1. ordered GaTe0.25Se0.75 (P3m1), -1.5% uniaxial strain along [1-100]: HSE06@PBE computed energy gap 1.2 eV
2. γ-MgH2 (Pbcn), -2% biaxial strain in the (001) plane: TPSS computed energy gap 3.9 eV
3. WMoTe4, sheet: r²SCAN computed energy gap 1.1 eV
4. InAlO3 (Cm): PBE0@PBE computed energy gap 4.1 eV
5. 2H-elemental silicon, +1.6% uniaxial strain along [0001]: HSE computed energy gap 1.1 eV; vs experimental value: unstrained Si (4-layer polytype, P63/mmc): band gap 1.2 eV (optical transmission)
6. K2NaCl3 (P-3m1), +1.5% biaxial strain in the (0001) plane, other dimensions held: GGA-PBEsol computed energy gap 4.9 eV
7. Rb2PdTe2 (Immm): HSE06@PBE computed energy gap 0.9 eV
8. zinc tin trioxide (C2/m), +3% uniaxial strain along [001]: r2SCAN+rVV10 computed energy gap 1.2 eV; vs experimental value: unstrained ZnSnO3 (R-3): band gap 3.7 eV (powder, optical absorption)
9. Ta5NbN6 (Imm2), +1.6% biaxial strain in the (001) plane: GGA-PBE computed energy gap 0.0 eV
10. cobalt sulfoantimonide (P213), -1.5% uniaxial strain along [001]: GGA-PBEsol computed energy gap 0.5 eV; vs experimental value: CoSbS (Pbca): band gap 0.69 eV (undoped, from high-temperature resistivity, Arrhenius fit of resistivity)
11. BaZnFeH6 (F-43m): DFT-LDA computed energy gap 1.4 eV
12. ordered ZnS0.5Se0.5 (P3m1), -4.5% biaxial strain in the (0001) plane, other dimensions held: PBE0 computed energy gap 3.2 eV
13. InGa4P4Sb (R3m), +0.5% uniaxial strain along [0001]: DFT-LDA computed energy gap 0.0 eV
14. Au4InBi (R3), -3% uniaxial strain along [0001]: DFT-LDA computed energy gap 0.0 eV
15. gallium monophosphide (R-3m): HSE06@PBE computed energy gap 1.4 eV; vs experimental value: GaP (cubic (Td)): band gap 2.35 eV (single crystal, indirect)
16. Sn3Pb3Si2 (Pmm2), at 0.5 GPa: DFT-LDA computed energy gap 0.0 eV
17. GeBi2S2Te2 (R3m): DFT-LDA (remark: doubtful: the gap is so narrow that the bands may be crossed or inverted) computed energy gap 0.0 eV
18. ordered W0.5Mo0.5N (P3m1), +1.5% uniaxial strain along [0001]: GGA-PBEsol computed energy gap 0.0 eV
19. delta′-dititanium nitride, +1% biaxial strain in the (100) plane: GGA-PBE computed energy gap 0.0 eV
20. ordered In0.5Ga0.5P0.5As0.5 (R3m): GGA-PBE computed energy gap 0.2 eV
21. CsRbLi4Cl6 (C2/m), +1% biaxial strain in the (001) plane, other dimensions held: HSE06@PBE computed energy gap 6.4 eV
22. stage-1 rubidium graphite, +1.2% uniaxial strain along [010]: revPBE computed energy gap 0.0 eV; vs experimental value: unstrained RbC8 (Fddd): band gap 0 eV (a metal, no gap)
23. In2ClI (Amm2): GW (G0W0 from PBE) computed energy gap 1.9 eV
24. tungsten monocarbide (R3m), -1.2% biaxial strain in the (0001) plane: DFT-LDA computed energy gap 0.0 eV; vs experimental value: unstrained WC (P-6m2): band gap 0 eV (a metal, no gap)
25. ordered Ge1.5Si1.5N4 (Pm): HSE06@PBE computed energy gap 4.8 eV
26. ordered In0.5Al0.5Sb (R3m): PW91 (remark: doubtful: the gap is so narrow that the bands may be crossed or inverted) computed energy gap 0.1 eV
27. In5GaP6 (P3m1), +1.5% uniaxial strain along [0001]: HSE06@PBE computed energy gap 1.2 eV
28. CdMgZn2Te4 (Pmm2), +1.5% uniaxial strain along [010]: GLLB-SC computed energy gap 1.9 eV
29. GaAl3N4 (P-43m): GGA-PBE computed energy gap 3.3 eV; vs experimental value: Al0.75Ga0.25N (alloy, wurtzite, P63mc): band gap 5.25 eV (film, 300 K, deep-UV photoluminescence)
30. ordered Hf0.8Zr0.2S0.4Se1.6 (P-3m1), at 1.5 GPa: HSE06@PBE computed energy gap 0.9 eV
31. Nb2VRe (P2/m), +1% uniaxial strain along [010]: GGA-PBEsol computed energy gap 0.0 eV
32. Cd2PI (P3m1): HSE computed energy gap 0.8 eV